Calculated properties

compound	symmetry	case	expt.	method	remark	result
SnS<sub>2</sub>	I4/m	ε_[001] = -0.75%, uniaxial	-	SevenNet-0 (machine-learned potential)	-	elastic strain energy 0.220 meV atom⁻¹; applied uniaxial stress (σ > 0 for tension) -0.337 GPa
Mg<sub>2</sub>Zn<sub>3</sub>O<sub>5</sub>	R3m	-	-	PBEsol	-	hole effective mass (harmonic mean over directions) 0.796 m_0
ZnC<sub>2</sub>Se<sub>2</sub>	Pc	at 6 GPa	-	LDA	-	atomic volume 13.7 Å³/atom
pre-perovskite PbTiO3	I4/m	-	a = 12.385, c = 3.82 Å (293 K, synchrotron powder diffraction); PbTiO3 (P4mm): density = 7.9 g/cm³ (single crystal)	PBE	-	a-axis lattice constant 12.70 Å; c-axis lattice parameter 3.794 Å; crystal density 6.584 g/cm^3; average nearest-neighbor distance 1.928 Å; minimum Pb–neighbor distance d<sub>min</sub> 2.256 Å
ordered Hg0.5Zn0.5Se0.25S0.25Te0.5	P3m1	-	-	HSE06	-	theoretical band gap 0.61 eV
beta-MnO<sub>2</sub>	-	ε_[110] = +0.75%, uniaxial	-	PET-OMat-S (machine-learned potential)	-	elastic strain energy 0.629 meV atom⁻¹; applied uniaxial stress (σ > 0 for tension) 2.711 GPa
PbSi4C3Ge2	R3m	at 2 GPa	-	LDA	-	theoretical band gap 0.00 eV
MgZnO2	R-3m	-	-	LDA	-	crystal density 5.480 g/cm^3; average nearest-neighbor distance 2.087 Å; a-axis lattice constant 2.974 Å; c-axis lattice parameter 14.45 Å; minimum Zn–neighbor distance d<sub>min</sub> 2.116 Å
AlGa<sub>5</sub>N<sub>6</sub>	P31m	-	-	PBE	-	atomic volume 11.6 Å³/atom
MgZn<sub>3</sub>Se<sub>4</sub>	P3m1	biaxial ε<sub>∥</sub> = +4.5%, (0001) plane	-	LDA	-	elastic strain energy 32.09 meV atom⁻¹; average in-plane stress (tensile positive) 4.843 GPa
K<sub>2</sub>Ca<sub>2</sub>AsSb	P4mm	-	-	LAK	-	atomic volume 36.4 Å³/atom
RuW<sub>2</sub>NbO<sub>8</sub>	Cmmm	ε_[001] = +4.5%, uniaxial	-	PBEsol	-	largest O–ligand distance in the first coordination shell 2.092 Å; mean ε<sub>trans</sub> -1.405 %
alpha-SnSe	-	-	-	PBEsol	-	CBM effective mass 0.13 m_0
zinc-blende ZnSe	F-43m	+2% uniaxial strain along [111]	-	PBE	-	elastic strain energy 3.163 meV atom⁻¹; applied uniaxial stress (σ > 0 for tension) 1.677 GPa
HfNb<sub>3</sub>O<sub>8</sub>	Immm	biaxial ε<sub>∥</sub> = +3.6%, (010) plane	-	PBEsol	-	density of electronic states g(E) within roughly 0.4 eV on either side of the Fermi level 0.488 states/eV per atom
Sc<sub>2</sub>Ta<sub>2</sub>Al<sub>3</sub>	P6/mmm	-	-	r2SCAN	-	density of electronic states g(E) within roughly 0.2 eV on either side of the Fermi level 0.536 states/eV per atom
NiO	-	two-dimensional (2D) nanosheet, -2.4% in-plane uniaxial strain perpendicular to the shortest lattice vector	-	PBEsol	-	density of electronic states g(E) within roughly 0.2 eV on either side of the Fermi level 0.750 states/eV per atom; near-E<sub>F</sub> spin polarization -30.04 %; maximum local spin moment 0.781 Bohr magnetons; elastic strain energy 8.382 meV atom⁻¹; σ<sub>2D</sub> (uniaxial, tensile positive) -2.893 N/m
MgCdSe<sub>2</sub>	R-3m	lattice fixed to that of MgZnSe<sub>2</sub>	-	PET-MAD-S 1.6 (machine-learned potential)	-	bulk elastic modulus 99 GPa
MgGeN<sub>2</sub>	R3m	-	-	PBE	-	formation energy -0.38 eV/atom
Fe<sub>3</sub>Co<sub>2</sub>Mn	P-3m1	-	-	LDA	-	magnetic moment per atom 1.81 μB/atom
GdNi<sub>5</sub>	P6/mmm	-	-	TPSS	-	density of electronic states g(E) within roughly 0.2 eV on either side of the Fermi level 0.954 states/eV per atom; near-E<sub>F</sub> spin polarization -24.68 %; maximum local spin moment 6.684 Bohr magnetons
YScBi2O6	R3	-	-	MACE-MPA-0 (machine-learned potential)	without LO-TO splitting	maximum zone-center phonon frequency (no LO-TO splitting) 546 1/cm
Sr<sub>4</sub>PrMn<sub>5</sub>O<sub>15</sub>	C2/m	-	-	PBE+U	-	atomic volume 11.7 Å³/atom
ZrVSe4	Pc	+1.6% biaxial strain in the (001) plane	-	LDA	-	theoretical band gap 0.00 eV